Simulation summary

| formula | space group | system | method | result | measured |
|---|---|---|---|---|---|
| BiAlFe6N2 | Fm-3m | - | HSE06 | largest spin moment on one atom 2.431 μB | - |
| Tl2SnCl6 | Fm-3m | -1.2% biaxial strain in the (001) plane | MACE-MPA-0 (machine-learned potential) | volume 29.4 Å³ per atom | unstrained Tl2SnCl6 (Fm-3m): volume 27.53 Å³/atom (diffraction) |
| TiHf3O8 | P-4m2 | at 16 GPa | PBE0 | calculated smallest direct gap 4.643 eV | - |
| Ga3AlN4 | Cm | Cm order with 46% unlike pairs | PBE | calculated band gap 2.58 eV | Ga3AlN4 (alloy, P63mc): band gap 3.95 eV (film, 106 nm, 300 K, spectroscopic ellipsometry) |